Calculated properties

## MgZnO2 [R-3m], -4.5% biaxial strain in the (0001) plane, other dimensions held
GW (G0W0@PBEsol) results
calculated E_gap: 5.32 eV
measured: MgZnO2 (alloy, P63mc): band gap 4.5 eV (film)